Calculated properties

A slab model of the (010) surface of HfZrO4 (slab thickness of about 10 Å, surface indexed in the ordered cell) was studied in r2SCAN, where its calculated smallest direct gap equals 3.955 eV.
The (010) surface of Hf2CN [Pmmn] (6.8 Å film) was studied in LDA, where its density of states within about 0.2 eV of the Fermi level equals 0.209 states/eV per atom.
RuNbO4 [Cmmm, #65] was studied in SevenNet-0 (machine-learned potential), where its bulk modulus equals 219 GPa.
In2GaAl3P6 [P31m, #157] was studied in HSE03, where its calculated band gap equals 2.09 eV.
Within LDA, PtTe2 [C2/m] is found to have a density of states within about 0.4 eV of the Fermi level of 0.390 states/eV per atom.
A neutral N vacancy (V_N) (next to 4 Si) in GeSi5N8 [R-3m, #166] (cell size N_atoms = 28) was studied in PBE (remark: doubtful: the moment doesn't fit the electron count, so bands are partly filled on this k-mesh), where its calculated widest gap near the Fermi level equals 1.148 eV and its calculated gap between filled and empty levels equals 0.000 eV.
KSn2AsBr2(11-20) surface [P-6m2, #187] (4.2 Å thick) was studied in PBEsol, where its surface energy equals 0.21 J/m².
Within MACE-MPA-0 (machine-learned potential), In2Al3As3P2 [Imm2, #44] is found to have a formation energy of -0.41 eV per atom.
Within PBEsol, a N-for-C substitution (N_C) in Nb2CP MAX phase (1 in every 8 substituted) is found to have a substitution energy of -0.75 eV.
A neutral Zr vacancy in tetragonal ZrOS [P4/nmm] (24-atom cell, from the pure elements) was studied in PBE, where its formation energy equals 10.01 eV.
TiW [Cmmm, #65] was studied in r2SCAN, where its lattice constant a equals 3.174 Å, its lattice constant b equals 4.525 Å, its lattice constant c equals 4.471 Å, its density equals 11.98 g/cm³, its mean distance to the nearest neighbour equals 2.741 Å and its shortest distance between two atoms equals 2.741 Å.
Within revPBE, SnMoSe4 [P21/m, #11] (remark: doubtful: it includes the strain energy of another functional's geometry) is found to have a formation energy of -0.25 eV per atom.
TiNbLi2 [P4/mmm] was studied in r2SCAN, where its density of states within about 0.4 eV of the Fermi level equals 0.721 states/eV per atom and its highest zone-centre vibration of the computed cell equals 467.0 cm⁻¹.
The (110) surface of rock-salt ScN [Fm-3m] (9.6 Å film) was studied in PBEsol, where its ionization energy equals 3.01 eV.
BeZn3S3Te [R3m, #160] was studied in SevenNet-l3i5 (machine-learned potential), where its volume equals 21.0 Å³ per atom.
AlGa7P2As6 [Cm, #8] was studied in PBEsol, where its density equals 4.834 g/cm³, its mean distance to the nearest neighbour equals 2.407 Å, its lattice constant a equals 13.74 Å, its lattice constant b equals 7.928 Å, its lattice constant c equals 7.931 Å and its β of the conventional cell equals 125.3 °.
Within PBE, a neutral C vacancy (V_C) in Ti4CN3 [R-3m, #166] (32-atom supercell, referenced to the pure elements) is found to have a formation energy of 1.04 eV.
Sc6VTe2 [P-62m] was studied in PBE, where its density of states within about 0.4 eV of the Fermi level equals 0.806 states/eV per atom.
When TiSi (Pnma) is measured, the formation enthalpy is -39.2 kcal/mol (298 K). Within LDA, TiSi [Cmmm, #65] (remark: doubtful: it includes the strain energy of another functional's geometry) is found to have a formation energy of -0.61 eV per atom.
Within PBE, a neutral Ge vacancy (V_Ge) in PbGeO4 [Pmn21, #31] (cell size N_atoms = 24) is found to have a net spin moment of the cell of 4 μB and a largest spin moment on one atom of 0.826 μB.
IrPt2(001) surface [Immm, #71] (16.7 Å thick) was studied in PBE, where its surface energy equals 1.86 J/m².
Within r2SCAN, CoNiGeSi(010) surface [Pmc21, #26] (17.4 Å thick) is found to have a density of states within about 0.2 eV of the Fermi level of 0.329 states/eV per atom.
Experiment gives CuSe2 (Pnnm) a formation enthalpy of -39.31 kJ/mol, or -0.1358 eV/atom (powder, 298.15 K, EMF). orthorhombic CuSe2 was studied in PBE, where its formation energy equals -0.09 eV per atom.
Experiment gives MgSeO4 (phase not stated) a formation enthalpy of -968.51 kJ/mol, or -1.673 eV/atom (298 K). MgSeO4 [Cmcm] was studied in PBE, where its formation energy equals -1.39 eV per atom.
Within PBEsol, a Fe-for-Ni substitution (Fe_Ni) in RuNi2Si6 [P-3m1, #164] (12.5% Fe-doped) is found to have a density of states within about 0.4 eV of the Fermi level of 0.297 states/eV per atom.
LiAlO2(001) surface [P41212, #92] (9.4 Å thick) was studied in LAK (remark: doubtful: it includes the strain energy of another functional's geometry), where its surface energy equals 1.83 J/m².
Within PBE, Cd2SeTe(11-20) surface [P3m1, #156] (4.4 Å thick) (remark: doubtful: it includes the strain energy of another functional's geometry) is found to have a surface energy of 0.15 J/m².
Within BLYP, Mo(111) surface [Im-3m, #229] (3.6 Å thick) is found to have a density of states within about 0.2 eV of the Fermi level of 1.869 states/eV per atom.
Within PET-OMat-S (machine-learned potential), FeCoB2 [Pmn21, #31] is found to have a shear modulus (Hill average) of 139.8 GPa and a Young's modulus (Hill average) of 358.7 GPa.
HfTiSi2(010) surface [Pmc21, #26] (5.1 Å thick) was studied in PBEsol, where its work function equals 4.19 eV.
A neutral S vacancy (V_S) (site 2 of 4) in AgCu3As4S4 [Pm, #6] (24-atom supercell, referenced to the pure elements) was studied in PET-OMAD-S (machine-learned potential), where its formation energy equals 1.96 eV.
As measured, GaAl2N3 (alloy, P63mc) has a band gap of 4.87 eV (film, optical transmittance and reflectance). A Si-for-Al substitution (Si_Al) (site 2 of 2) in GaAl2N3 [P3m1, #156] (1 in every 8 substituted) was studied in PBEsol, where its calculated widest gap near the Fermi level equals 2.745 eV and its calculated gap between filled and empty levels equals 0.000 eV.